DFT results

crystal, space group, system, functional, remark, result, lab value
NbCoRuPt, Pmmm, "(001) surface, ending in CoPt over NbRu", r2SCAN meta-GGA, -, work function φ 4.48 eV, -
Ba2Ca2Bi2O, I4/mmm, "(0 0 1) face, Ba-terminated, with Bi beneath, from the bulk band edges", r2SCAN+rVV10, -, ionisation energy 2.84 eV, -
MnPd2, Pnma, "(100) surface, ending in Pd over MnPd", r2SCAN meta-GGA, -, scalar surface stress ½ Tr f (positive if tensile) 1.1 N/m, -
Sr2Ag3Au, Cm, "(0 1 0) face, Sr2Ag3Au-terminated, with Sr2Ag3Au beneath", r2SCAN meta-GGA, -, specific surface energy 0.80 J m-2, -
Sr2SnO4, Cmce, -, r2SCAN meta-GGA, -, computed band-gap energy 3.67 eV, "optical gap = 4.6 eV (roughly, at an unstated temperature, by optical absorption)"
La3CuSiSe7, P6_3, "N at the Se position (N(Se)), site 6c at 0.11 0.58 0.73, in the growth that favours it most", r2SCAN+rVV10 with HSE06 band edges, further charges may be stable, E_form (EF at midgap) 2.29 eV, -
Al2AsP, P-4m2, As-on-Al antisite defect (As(Al)), r2SCAN with HSE06 band edges, -, ZPL energy for hole capture by the 0 charge state 1.17 eV; lattice relaxation energy for hole capture by the 0 charge state 0.15 eV; average phonon energy for hole capture in charge state 0 39 meV; lower-bound Huang-Rhys factor for capture of a hole by the defect with charge 0 3.8; classical hole capture barrier (q = 0) 1.73 eV; peak emission energy Eem for hole capture at charge 0 (if radiative) 1.02 eV, -
In2TeO6, P321, "C at the O position (C(O)), site 6g at 0.09 0.21 0.22", r2SCAN with HSE06 band edges, further charges may be stable, (4+/3+) CTL above the VBM 2.47 eV; (4+/3+) CTL below the CBM 0.62 eV; (3+/2+) CTL above the VBM 2.50 eV; (3+/2+) CTL below the CBM 0.59 eV; (2+/0) CTL above the VBM 2.76 eV; (2+/0) CTL below the CBM 0.33 eV, -